{"formula": "TiNbIn", "sg": "I4mm", "xc": "rev-vdW-DF2", "remark": "doubtful: it includes the strain energy of another functional's geometry", "formation energy [eV atom⁻¹]": -0.03}
{"formula": "Tl2Na2TiTe4", "sg": "C222", "xc": "TM", "remark": "doubtful: it includes the strain energy of another functional's geometry", "formation energy [eV atom⁻¹]": -0.49}
{"formula": "KLi2As", "sg": "R3m", "xc": "BLYP", "formation energy [eV atom⁻¹]": -0.73}
{"formula": "V2Mo3", "sg": "R-3m", "xc": "MACE-MPA-0 (machine-learned potential)", "formation energy [eV atom⁻¹]": -0.13}
{"formula": "Pb7Sn3", "sg": "C2/m", "xc": "PBEsol", "formation energy [eV atom⁻¹]": -0.01}
{"formula": "Ir2Si", "sg": "P-62m", "xc": "LDA", "remark": "doubtful: it includes the strain energy of another functional's geometry", "formation energy [eV atom⁻¹]": -0.33}
{"formula": "TlSiS3", "sg": "P-31m", "xc": "SOGGA", "remark": "doubtful: it includes the strain energy of another functional's geometry", "formation energy [eV atom⁻¹]": -0.36}
{"formula": "NbWGe2Si2", "sg": "P4mm", "xc": "HSE06", "remark": "doubtful: it includes the strain energy of another functional's geometry", "formation energy [eV atom⁻¹]": -0.28}
{"formula": "Ru4NiPd3P4", "sg": "P-43m", "xc": "HSE06", "formation energy [eV atom⁻¹]": -0.62}
{"formula": "VN2F4", "sg": "P-1", "xc": "vdW-DF2", "formation energy [eV atom⁻¹]": -2.15}
{"formula": "CoSn4", "sg": "Ccce", "xc": "LDA", "remark": "doubtful: it includes the strain energy of another functional's geometry", "formation energy [eV atom⁻¹]": -0.12}
{"formula": "ordered Cd0.5Zn0.5SiP2", "sg": "I-4", "xc": "SevenNet-l3i5 (machine-learned potential)", "formation energy [eV atom⁻¹]": -0.27}
{"formula": "Sc3AlO6", "sg": "P-3m1", "xc": "HSE06", "formation energy [eV atom⁻¹]": -3.30}
{"formula": "Ni2CuAl", "sg": "Pmmm", "xc": "MACE-MPA-0 (machine-learned potential)", "formation energy [eV atom⁻¹]": -0.35, "experiment": "Ni2CuAl (alloy, Pm-3m): formation enthalpy = -155.6 kJ/mol (high-temperature direct reaction calorimetry)"}
{"formula": "ordered HfTa0.5Nb0.5Ge", "sg": "Immm", "xc": "vdW-DF-cx", "formation energy [eV atom⁻¹]": -0.63}
{"formula": "Ge2AlTaO6", "sg": "R-3m", "xc": "r²SCAN", "formation energy [eV atom⁻¹]": -2.23}
{"formula": "IrPtNiSi3", "sg": "R3m", "xc": "r²SCAN", "formation energy [eV atom⁻¹]": -0.43}
{"formula": "ordered SnS0.2Te0.8", "sg": "C2/m", "xc": "SevenNet-l3i5 (machine-learned potential)", "formation energy [eV atom⁻¹]": -0.31}
{"formula": "Sc2ZrAgCu2Al3", "sg": "Amm2", "xc": "r²SCAN+SOC", "formation energy [eV atom⁻¹]": -0.43}
{"formula": "Pb5SiC2", "sg": "R3m", "xc": "SG4", "formation energy [eV atom⁻¹]": 0.98}
{"formula": "MoCu2", "sg": "I4/mmm", "xc": "RPA@r²SCAN", "formation energy [eV atom⁻¹]": 0.21}
{"formula": "CrC", "sg": "Cmcm", "xc": "SCAN+rVV10", "formation energy [eV atom⁻¹]": 0.46}
{"formula": "HfScCu", "sg": "I4mm", "xc": "HSE06", "remark": "doubtful: it includes the strain energy of another functional's geometry", "formation energy [eV atom⁻¹]": -0.06}
{"formula": "Y4S2TeSeH4", "sg": "C2/m", "xc": "PET-OMAD-S (machine-learned potential)", "formation energy [eV atom⁻¹]": -1.49}
{"formula": "stannite-type Ag2ZnSnS4", "xc": "PET-OMat-S (machine-learned potential)", "formation energy [eV atom⁻¹]": -0.39}
{"formula": "YSc2AlN4", "sg": "Cmmm", "xc": "rSCAN", "formation energy [eV atom⁻¹]": -1.85}
{"formula": "KAlSiO4", "sg": "I-4", "xc": "PBEsol", "formation energy [eV atom⁻¹]": -2.81, "experiment": "KAlSiO4 (kaliophilite): formation enthalpy = -2121.9 kJ/mol (298.15 K)"}
{"formula": "Ag3As", "sg": "Pmmn", "xc": "PBEsol", "formation energy [eV atom⁻¹]": 0.08}
{"formula": "ordered Sc0.25In0.25Ga0.5N", "sg": "C2/m", "xc": "vdW-DF-cx", "remark": "doubtful: it includes the strain energy of another functional's geometry", "formation energy [eV atom⁻¹]": -0.72}
{"formula": "MoW2Co", "sg": "Ama2", "xc": "MS1", "formation energy [eV atom⁻¹]": 0.12}
{"formula": "RbAlGeBr6", "sg": "P312", "xc": "r²SCAN", "formation energy [eV atom⁻¹]": -1.30}
{"formula": "BeZnCd4Te6", "sg": "Cm", "xc": "AM05", "remark": "doubtful: it includes the strain energy of another functional's geometry", "formation energy [eV atom⁻¹]": -0.37}